r2SCAN gives the Mn-Al-In compound MnAlIn (space group Imma, no. 74) (remark: not the ground state) a theoretical band gap of 0.00 eV.
HSE06 predicts that beta-lutetium pyrosilicate (-1.5% biaxial strain in the (100) plane) has a theoretical band gap of 6.50 eV. In the lab, unstrained Lu2Si2O7 (C2/m) shows an optical gap of 7.15 eV (10 K, exciton peak in synchrotron VUV luminescence excitation).
N12-SX gives the Mg-Zr-Rh-In compound MgZrRhIn (space group F-43m, no. 216) a theoretical band gap of 0.00 eV.
HSE06 gives BrIPb (space group P21/m, no. 11) (-2% biaxial strain in the (100) plane) a theoretical band gap of 3.21 eV.
BLYP predicts that Cd6NSi2 (space group Fm-3m, no. 225) has a theoretical band gap of 0.00 eV.
HSE06 gives SnSi5 (space group I-4m2) (+1.5% uniaxial strain along [001]) a theoretical band gap of 0.86 eV.
HSE06 gives AlHPRb (space group P63mc, no. 186) (+1.5% biaxial strain in the (0001) plane) a theoretical band gap of 3.00 eV.
evGW0@r2SCAN predicts that GeSr4Te5 (space group I4/mmm, no. 139) (on the lattice of Sr4SnTe5) has a theoretical band gap of 1.60 eV.